Compound, Symmetry, Functional, Bulk modulus K [GPa], observed
tetragonal RbGdS₄, "P4/nbm, tetragonal", r²SCAN+rVV10, 47, -
YNi2Ga5, Immm, DFT (PBEsol), 109, -
tetragonal Cu₂InAlSe₄, "I-4, tetragonal", r²SCAN+rVV10, 69, -
Chevrel-phase NaMo₆Se₈, -, DFT (PBEsol), 54, -
monoclinic SrMo₂O₂(P₂O₇)₂, "P2₁/c, monoclinic", DFT (r2SCAN), 80, -
cubic K₂Sn₂S₃, "I2₁3, cubic", r²SCAN+rVV10, 14, -
tetragonal TaVW, "P4/nmm, tetragonal", DFT (r2SCAN), 231, -
Tb2Mg3Ni2, Cmmm, DFT (r2SCAN), 55, -
orthorhombic SrCaPb₂O₆, "Pmc2₁, orthorhombic", DFT (r2SCAN), 126, -
K6Ti2O7, P21/c, DFT (r2SCAN), 37, -
MnScO3, P21/c, DFT (r2SCAN), 140, -
Ti2ReRh, Fm-3m, DFT (r2SCAN), 229, -
monoclinic Co₆Zn₅In, "P2/m, monoclinic", DFT (r2SCAN), 142, -
pyrochlore Gd₂Sn₂O₇, -, DFT (r2SCAN), 184, "bulk modulus = 192.8 GPa (powder, ultrasonic resonance)"
TiTc2Sb, Fm-3m, r²SCAN+rVV10, 233, -
orthorhombic Ba(ClO₄)₂, "Fddd, orthorhombic", r²SCAN+rVV10, 46, -
tetragonal NbAu₃, "P4/mmm, tetragonal", r²SCAN+rVV10, 178, -
cubic YbF₂, -, DFT (r2SCAN), 91, -
trigonal Mg₂CdO₃, "P-3m1, trigonal", DFT (r2SCAN), 158, -
monoclinic Sc₃Se₄, "C2/m, monoclinic", r²SCAN+rVV10, 74, -
triclinic Sr₄Hf₃TiO₁₂, "P-1, triclinic", DFT (r2SCAN), 170, -
tetragonal Hg₂SnGeP₄, "I-4, tetragonal", DFT (r2SCAN), 70, -
tetragonal Hf₂Pt₃Zn, "P4mm, tetragonal", DFT (r2SCAN), 184, -
orthorhombic DyTaN₂, "Pnma, orthorhombic", DFT (r2SCAN), 236, -
orthorhombic Hf₃PbN, "Cmcm, orthorhombic", DFT (r2SCAN), 121, -
rhombohedral Ca₃UO₆, "R-3, rhombohedral", r²SCAN+rVV10, 106, -
hexagonal Nb₃Se₄, "P6₃/m, hexagonal", DFT (r2SCAN), 77, -
ZnNiGe2O6, R3, r²SCAN+U, 206, -
orthorhombic MgCdSe₂, "Pna2₁, orthorhombic", r²SCAN+rVV10, 52, -
tetragonal Ni₂B, "I4/mcm, tetragonal", DFT (r2SCAN), 277, "bulk modulus = 236.8 GPa (powder, high-pressure X-ray diffraction)"
cubic Pm₂O₃, "Ia-3, cubic", r²SCAN+rVV10, 141, -
tetragonal Li₄ReO₅, "I4/m, tetragonal", DFT (r2SCAN), 88, -